Simulation summary

Crystal  Space group  Theory  Electronic part of the relative permittivity at the r²SCAN level  measured
rhombohedral LaOF  -  DFT-r2SCAN  3.42  -
FeSi2  Cmce  DFT-r2SCAN  21.00  electronic permittivity 31.4
BaTa6O16  Amm2, #38  DFT-r2SCAN  5.04  -
ordered Mg0.5Cd0.5Se  I-42d, #122  DFT-r2SCAN  5.15  -
CaGe(BO3)2  R-3, #148  DFT-r2SCAN  3.11  -
Si3As4  P-43m, #215  DFT-r2SCAN  13.55  -
K4CdAs2  R-3m, #166  DFT-r2SCAN  4.74  -
BaWTeO5F2  P2_1/c, #14  DFT-r2SCAN  3.73  -
CaY2O4  Fd-3m, #227  DFT-r2SCAN  3.47  -
GaAlN2  P3m1  DFT-r2SCAN  4.75  Al0.5Ga0.5N (alloy, P63mc): electronic permittivity 4.4 (film, in the basal plane, infrared ellipsometry)
sillenite Bi12GeO20  -  DFT-r2SCAN  5.67  -
HfSeS  P3m1, #156  DFT-r2SCAN  8.64  HfSeS (CdI2 type, P-3m1): electronic permittivity 9.8 (in the basal plane, 298 K, infrared reflectance)
ordered Mg0.2Cd0.8S  I-4, #82  DFT-r2SCAN  5.04  -
TlO(OH)  Pmn21  DFT-r2SCAN  6.19  -
Ba(PF6)2  P-4m2, #115  DFT-r2SCAN  1.83  -
AgIn3P2Se2  P-4m2  DFT-r2SCAN  9.09  -
BiScSe3  P21/m  DFT-r2SCAN  10.15  -
Sr3Al2P4  C2/c, #15  DFT-r2SCAN  7.27  -
Sr2GeSe4  Ama2  DFT-r2SCAN  5.41  -
CuMg2GaSe4  Pmn21  DFT-r2SCAN  5.98  -
pseudowollastonite-type SrGeO3  C2/c, #15  DFT-r2SCAN  2.88  -
LiCuAl2S4  I-4  DFT-r2SCAN  4.97  -
YTa3O9  P21/m  DFT-r2SCAN  4.85  -
ZnBeTe2  P-4m2  DFT-r2SCAN  7.36  -
ZnBe2Te3  Cc, #9  DFT-r2SCAN  7.22  -
ScAsO3  R3m  DFT-r2SCAN  3.75  -
LiAlSe2  Pna2_1, #33  DFT-r2SCAN  4.55  -
RhAsSe  P213  DFT-r2SCAN  18.76  -
Ag2CdSiSe4  I-42m, #121  DFT-r2SCAN  7.22  -
Ti3GeO8  P2/m, #10  DFT-r2SCAN  6.14  -
ordered Hf0.25Zr0.75O2  P-1, #2  DFT-r2SCAN  4.78  -
Cu2CdGeSeS3  Cm, #8  DFT-r2SCAN  8.87  -